1. Al₄PAs₃ in Pmm2, -4.5% uniaxial strain along [001]: DFT (PBEsol) volume per atom 22.0 A^3/atom
2. InGaAl2N4 in Amm2, -0.5% biaxial strain in the (001) plane: DFT (PBEsol) volume per atom 11.8 A^3/atom
3. PtNi in R3̄m, +1% biaxial strain in the (11-20) plane: r²SCAN+rVV10 volume per atom 13.4 A^3/atom
4. AgBC₄P₂N₂ in Cmm2: PET-OMAD-S (machine-learned potential) volume per atom 22.4 A^3/atom
5. ScPdNi₄ in F4̄3m, -1.5% uniaxial strain along [110]: DFT (PBEsol) volume per atom 12.3 A^3/atom
6. Y₄Ga₂O in I4/mmm: r2SCAN meta-GGA volume per atom 23.1 A^3/atom
7. Pt2CoAl3 in P4/mmm: DFT-LDA volume per atom 13.0 A^3/atom
8. CaMnCr₄Se₈ in F4̄3m, -1% uniaxial strain along [111]: HISS volume per atom 22.9 A^3/atom
9. Rh₂Ni₂MgIn₃ in Fmmm: MACE-MPA-0 (machine-learned potential) volume per atom 16.0 A^3/atom
10. La₃AuIn₂ in P4/mmm: DFT-LDA volume per atom 27.3 A^3/atom
11. In5B2AsSb6 in R3m: DFT (PBEsol) volume per atom 28.7 A^3/atom
12. MgSiO₃ in C2/m: PET-OMAD-S+D3(BJ) (machine-learned potential) volume per atom 9.8 A^3/atom; vs measured: MgSiO3 (Pbca): volume = 10.41 Å³/atom (diffraction)
13. TiOs₂Ge in Fm3̄m: HISS volume per atom 13.8 A^3/atom
14. Cs₃TaS₂Po₂ in Fmm2: revM06 volume per atom 44.6 A^3/atom
15. SrGa₂H₂ in P3̄m1: r²SCAN-L volume per atom 15.5 A^3/atom; vs measured: volume = 15.71 Å³/atom (diffraction)
16. AuAlSe₂ in Pccm: rVV10 volume per atom 26.2 A^3/atom